Computed values

| Compound | Symmetry | System | Functional | Remark | Result | measured |
|---|---|---|---|---|---|---|
| monoclinic HfGeSiN4 | Cm | - | GGA-PBEsol | - | volume 10.7 Å³/atom | - |
| monoclinic ordered Ge0.75Si0.25O2 | P2/m | (010) biaxial strain, ε = +2.4% | rigid-ion Morse (force field) | - | volume 9.4 Å³/atom | - |
| YScTa2O8 | P2 | - | HSEsol | - | theoretical band gap 5.73 eV | - |
| trigonal BaSb2O6 | P-31m | (0001) biaxial strain, ε = +1.2% | CHGNet 0.3.0 (machine-learned potential) | - | lowest optical phonon at the zone centre (negative if imaginary) 77.68 cm⁻¹ | - |
| B2 MgAg | Pm-3m | - | GGA-PBEsol | - | elastic constant C44 56.04 GPa; Drude plasma energy (mean over directions) 8.512 eV; resistivity times mean free path, ρλ (mean over directions) 9.119 10⁻¹⁶ Ω m²; Poisson's ratio (Hill average) 0.310; longitudinal speed of sound in a polycrystal 4.315 km/s; transverse speed of sound in a polycrystal 2.265 km/s | C44 = 47.5 GPa (at 300 K, by ultrasonic pulse-echo, on a single crystal) |
| trigonal NaNbO2 | P3m1 | - | GGA-PBE | - | density of states within about 0.2 eV of the Fermi level 0.520 states/eV per atom | - |
| rhombohedral BiOF | R-3m | - | WC | - | theoretical band gap 2.91 eV | BiOF (P4/nmm): band gap = 3.93 eV (powder, diffuse reflectance) |
| Ge4Si | I-4m2 | - | GFN1-xTB (tight binding) | without LO-TO splitting | top optical phonon 320 cm-1 | - |
| Mn3SnC | Pm-3m | on the lattice of Mn3GeC | GGA-PBE | - | theoretical band gap 0.00 eV | unstrained Mn3SnC (Pm-3m): band gap = 0 eV (a metal, no gap) |
| rhombohedral Ti4TaC5 | R-3m | - | PET-OMat-S (machine-learned potential) | - | elastic constant C44 184.6 GPa; Poisson's ratio (Hill average) 0.222; longitudinal speed of sound in a polycrystal 8.455 km/s; transverse speed of sound in a polycrystal 5.053 km/s; elastic Debye temperature 762.0 K | - |
| monoclinic NiWO4 | P2/c | - | BLYP | not the ground state | net moment 0.33 μB/atom | - |
| orthorhombic ordered Hf0.25Ti0.75O2 | C222 | - | CHGNet 0.3.0 (machine-learned potential) | - | volume 12.3 Å³/atom | - |
| hexagonal MoReSe4 | P-6m2 | pressure: 4.5 GPa | r²SCAN+D3(BJ) | - | volume 18.8 Å³/atom | - |
| Ga3P2Sb | P3m1 | -3% biaxial strain in the (0001) plane | r²SCAN | - | energy relative to the unstrained cell 23.41 meV/atom; mean in-plane stress, positive in tension -5.581 GPa | - |
| GeSe | - | 2D sheet | GGA-PBEsol | without LO-TO splitting | top optical phonon 239 cm-1 | - |
| rhombohedral LiF2H | R-3m | (0001) biaxial strain, ε = +1% | GGA-PBE | - | lowest optical phonon at the zone centre (negative if imaginary) 150.5 cm⁻¹; mean electronic relative permittivity 1.892; long-wavelength refractive index (mean over directions) 1.375; birefringence (extraordinary less ordinary index) 0.099 | unstrained LiF2H (R-3m): refractive index = 1.319 (at 589 nm, middle principal value) |
| ordered In0.5Ga0.5S | - | 2D sheet | r²SCAN | - | hole mass (harmonic mean over directions) 3.159 m_e | - |
| tetragonal Ag2PdPbO4 | I-4m2 | - | AM05 | - | volume 13.4 Å³/atom | - |
| rutile WO2 | P42/mnm | - | LDA | - | bulk modulus 331 GPa | - |
| CuPt-ordered InP0.5As0.5 | - | (0001) biaxial strain, ε = +1% | GGA-PBEsol | doubtful: the gap is so narrow that the bands may be crossed or inverted | theoretical band gap 0.03 eV | - |
| orthorhombic Mo3SnSe8 | Pmm2 | in the Mo3SnS8 lattice | GGA-PBE | - | density of states within about 0.4 eV of the Fermi level 0.293 states/eV per atom | - |
| rhombohedral Sb2S3 | R-3m | - | PBE+D3(BJ) | - | lattice constant a 3.879 Å; lattice constant c 27.18 Å; density 4.780 g/cm³; mean distance to the nearest neighbour 2.705 Å; shortest distance from Sb to its first shell of neighbours 2.664 Å; longest distance from Sb to its first shell of neighbours 2.868 Å | Sb2S3 (black, Pnma): density = 4.6 g/cm³ (298 K) |
| L12 Pt3Zn | Pm-3m | on the lattice of Pt3Ag | GGA-PBEsol | - | density of states within about 0.2 eV of the Fermi level 0.981 states/eV per atom; shear modulus (Hill average) 65.06 GPa; Young's modulus (Hill average) 175.1 GPa; elastic constant C11 246.7 GPa; elastic constant C12 160.9 GPa; elastic constant C44 86.02 GPa | - |
| InYAl2N4 | Pmm2 | - | PET-OMAD-S (machine-learned potential) | - | volume 12.7 Å³/atom | - |
| GaS | - | 2D sheet, uniaxial strain ε_yy = +6%, y in-plane and ⊥ shortest lattice vector | r²SCAN | - | ionization energy 6.31 eV | - |
| rhombohedral AgBiNH | R3m | - | r²SCAN+rVV10 | - | theoretical band gap 0.62 eV | - |
| cubic KNbO3 | Pm-3m | +2.25% (001) biaxial strain, out-of-plane dimension fixed | PET-OMAD-S (machine-learned potential) | - | energy relative to the unstrained cell 17.34 meV/atom; mean in-plane stress, positive in tension 9.178 GPa | - |
| hexagonal ZrNbN2 | P-6m2 | (0001) biaxial strain, ε = -1% | MACE-MPA-0 (machine-learned potential) | - | energy relative to the unstrained cell 3.993 meV/atom; mean in-plane stress, positive in tension -5.642 GPa | - |
| InAl2GaAs3Sb | P1 | P1 order with 58% unlike pairs | HSE | doubtful: it includes the strain energy of another functional's geometry | energy relative to the Cm order with 54% unlike pairs 0.198 meV/atom | - |
| tetragonal AuGaO2 | P4/mmm | - | r²SCAN | - | mean Fermi velocity 1.906 10⁵ m/s | - |
| cubic ordered SrZr0.5Hf0.5O3 | Fm-3m | - | HSE06@PBE | - | theoretical smallest direct gap 5.393 eV | - |
| monoclinic PbCd5S2Se4 | Cm | +0.75% [010] uniaxial strain | r²SCAN | - | volume 29.2 Å³/atom | - |